First-principles data

In$_{3}$B$_{2}$As$_{5}$ (space group Imm2) ((100) in-plane biaxial strain of -1.5%) was studied in DFT (LDA) (remark: doubtful: the gap is so narrow that the bands may be crossed or inverted), where its calculated band-gap energy equals 0.14 eV.

Zr$_{2}$MoGe$_{2}$ (space group P4/mbm) (in the Zr$_{2}$MoSi$_{2}$ lattice) was studied in DFT (r2SCAN), where its calculated band-gap energy equals 0.00 eV.

Within r²SCANh, HgAlBSnO$_{6}$ (space group R3) is found to have a calculated band-gap energy of 2.69 eV.

Ba$_{6}$MgPbO$_{2}$ (space group Fm$\bar{3}$m) ((001) in-plane biaxial strain of +1%) was studied in hybrid DFT (HSE06), where its calculated band-gap energy equals 0.00 eV.

Within MS2, InAl3PSb3 (space group R3m) is found to have a calculated band-gap energy of 0.71 eV.

CsK$_{2}$Au$_{3}$Sb$_{2}$ (space group R$\bar{3}$m) was studied in hybrid DFT (HSE06), where its calculated band-gap energy equals 1.55 eV.

Within SCAN+rVV10, Nb2SSeTe2 (space group P3m1) (+1% biaxial strain in the (0001) plane) is found to have a calculated band-gap energy of 0.00 eV.

Experiment gives unstrained GeO2 (hexagonal, quartz type, P3121) a band gap of 6.6 eV. α-quartz GeO$_{2}$ (-0.75% [1$\bar{1}$00] uniaxial strain) was studied in ωB97X, where its calculated band-gap energy equals 10.55 eV.

Measurements on unstrained Hf2Ge (I4/mcm) find a band gap of 0 eV (metallic, no gap). Within HISS+SOC, Hf$_{2}$Ge (space group I4/mcm) ((110) in-plane biaxial strain of +0.8%) is found to have a calculated band-gap energy of 0.00 eV.

W4Se5Te3 (space group Cm) was studied in SCAN, where its calculated band-gap energy equals 1.04 eV.

Within DFT-PBEsol, RaSrSTe (space group P2$_{1}$/m) (Pm ordered phase, 50% dissimilar pairs) is found to have a calculated band-gap energy of 1.53 eV.

Within hybrid DFT (HSE06), AgAu3Hg4S4 (space group P-1) is found to have a calculated band-gap energy of 1.98 eV.

CoCu$_{3}$In$_{2}$ (space group Cm) was studied in hybrid DFT (HSE06), where its calculated band-gap energy equals 0.00 eV.

Experiment gives CdGeP2 (I-42d) a band gap of 1.8 eV. Within r²SCAN0, CdGeP$_{2}$ (space group P$\bar{4}$m2) (remark: doubtful) is found to have a calculated band-gap energy of 1.26 eV.

Within evGW@r²SCAN, Ge2S3H2 (space group R-3) (+1.5% biaxial strain in the (0001) plane) is found to have a calculated band-gap energy of 5.27 eV.

Fe2PtAl3 (space group P4/mmm) was studied in hybrid DFT (HSE06), where its calculated band-gap energy equals 0.00 eV.

Within HISS, Hf$_{6}$NiAs$_{2}$ (space group P$\bar{6}$2m) is found to have a calculated band-gap energy of 0.00 eV.

Ta$_{2}$Ir$_{5}$RuSi$_{4}$ (space group I4/mmm) was studied in HISS, where its calculated band-gap energy equals 0.00 eV.

Sr$_{3}$Cu$_{2}$Zn$_{2}$As$_{4}$ (space group P$\bar{3}$m1) was studied in MN12-SX, where its calculated band-gap energy equals 0.47 eV.

SnMoS$_{4}$ (space group P2/m) was studied in rVV10, where its calculated band-gap energy equals 0.00 eV.

Co$_{2}$Pt (space group Cmcm) (-2.4% [100] uniaxial strain) was studied in hybrid DFT (HSE06), where its calculated band-gap energy equals 0.00 eV.

HfW$_{2}$ (space group P6$_{3}$/mmc) was studied in hybrid DFT (HSE06), where its calculated band-gap energy equals 0.00 eV.

Ge$_{3}$SeTe$_{2}$ (space group P$\bar{3}$m1) was studied in HSE06@PBE, where its calculated band-gap energy equals 0.58 eV.

Experimentally, CdZnSe2 (alloy, F-43m) has a band gap of 2.1 eV (experimental value quoted from Adachi's 2009 compilation). CdZnSe$_{2}$ (space group Amm2) was studied in hybrid DFT (HSE06) (remark: doubtful), where its calculated band-gap energy equals 0.34 eV.